{"compound": "BaPbHf2O6", "space_group": "P4/mmm", "system": "pressure: 10 GPa", "method": "HSE06@PBE", "calculated band gap [eV]": 5.0}
{"compound": "InN", "space_group": "F-43m", "system": "-3% biaxial strain in the (001) plane", "method": "LDA", "minimum optical phonon frequency ω_min at the Γ point (imaginary modes negative) [1/cm]": 472.0}
{"compound": "Tl2Cu2Cl3Br3", "space_group": "Cm", "method": "PBEsol", "mean density of states in a window of roughly ±0.2 eV centred on EF [states/eV per atom]": 0.637}
{"compound": "AlGaN2", "space_group": "P3m1", "system": "-3% biaxial strain in the (11-20) plane, other dimensions held", "method": "r2SCAN+rVV10", "calculated Eg (direct) [eV]": 3.798}
{"compound": "WTa3Se2Te6", "space_group": "P3m1", "method": "rVV10", "ρ [g/cc]": 8.607, "average nearest-neighbor distance [angstrom]": 2.756, "a-axis length [angstrom]": 3.634, "c lattice constant [angstrom]": 27.84, "⟨dNN⟩ (Ta site, 6-fold coordination) [angstrom]": 2.793}
{"compound": "PbTi2SnO6", "space_group": "Fm-3m", "method": "PET-OMat-S (machine-learned potential)", "minimum optical phonon frequency ω_min at the Γ point (imaginary modes negative) [1/cm]": -198.5}
{"compound": "RbMg2AsS", "space_group": "I-4m2", "method": "PBE+D3(BJ)+U", "remark": "doubtful", "harmonic average of the effective mass of holes over crystal directions [m_0]": 1.193}
{"compound": "Cs2AgScCl6", "space_group": "P4/mmm", "method": "PET-MAD-S 1.6 (machine-learned potential)", "bulk modulus B [GPa]": 22}
{"compound": "ordered In0.5Ga1.5O3", "space_group": "R3", "system": "+1% equibiaxial strain in (0001)", "method": "PET-OMAD-S (machine-learned potential)", "volume per atom [Å³ per atom]": 11}
{"compound": "rhombohedral FeF3", "method": "PBEsol", "magnetic moment per atom [μB per atom]": 0.0}
{"compound": "Na3SbS3", "space_group": "R3c", "system": "at 2 GPa", "method": "PBEsol", "average electron effective mass [m_0]": 1.34}
{"compound": "ordered ZnS0.5Se0.5", "space_group": "P-4m2", "method": "TPSS", "calculated Eg (direct) [eV]": 1.859}
{"compound": "GeSi2O6", "space_group": "C2", "system": "+1.5% equibiaxial strain in (010)", "method": "PBE", "εzz (z normal to the (010) plane) [%]": -0.469}
{"compound": "ordered Ta0.5Nb0.5Co3", "space_group": "P-6m2", "method": "PBEsol", "volume per atom [Å³ per atom]": 12}
{"compound": "ordered Cd0.5Hg0.5S", "space_group": "P3m1", "method": "PET-OMat-S (machine-learned potential)", "heat of formation [eV per atom]": -0.4}
{"compound": "WReTe4", "space_group": "P-6m2", "system": "pressure: 4 GPa", "method": "rev-vdW-DF2", "magnetic moment per atom [μB per atom]": 0.0}
{"compound": "Cu2AuSb", "space_group": "F-43m", "method": "r2SCAN", "ρ [g/cc]": 11.09, "average nearest-neighbor distance [angstrom]": 2.789, "a-axis length [angstrom]": 6.440, "⟨dNN⟩ (Cu site, 8-fold coordination) [angstrom]": 2.789}
{"compound": "LiScS2", "space_group": "R-3m", "system": "-2% equibiaxial strain in (0001)", "method": "r2SCAN", "remark": "without LO-TO splitting", "top zone-centre optical mode [1/cm]": 386}
{"compound": "ordered CdS0.5Se0.5", "space_group": "R3m", "method": "PBEsol", "remark": "doubtful", "average high-frequency dielectric constant": 7.445, "directionally averaged long-wavelength refractive index": 2.729, "lab value": "CdS0.5Se0.5 (alloy, P63mc): refractive index 2.35 (film, transmission)"}
{"compound": "HfZrVN3", "space_group": "P3m1", "method": "PET-OMat-S (machine-learned potential)", "bulk modulus B [GPa]": 233}
{"compound": "BiSb3Te6", "system": "sheet", "method": "PBE+D3(BJ)", "remark": "doubtful", "harmonic average of the effective mass of holes over crystal directions [m_0]": 0.437}
{"compound": "Ca2HfPtO6", "space_group": "C2/m", "method": "PBEsol", "ρ [g/cc]": 7.744, "average nearest-neighbor distance [angstrom]": 2.094, "a-axis length [angstrom]": 10.03, "unit-cell parameter b [angstrom]": 3.132, "c lattice constant [angstrom]": 7.508, "angle between the a and c axes of the conventional cell [°]": 90.07}
{"compound": "GaTaCl8", "space_group": "P2", "method": "PBE", "remark": "doubtful", "average electron effective mass [m_0]": 4.15}
{"compound": "ilmenite-type MgSnO3", "method": "r2SCAN", "minimum optical phonon frequency ω_min at the Γ point (imaginary modes negative) [1/cm]": 159.7, "average high-frequency dielectric constant": 3.567, "directionally averaged long-wavelength refractive index": 1.889, "optical birefringence (extraordinary minus ordinary)": -0.089}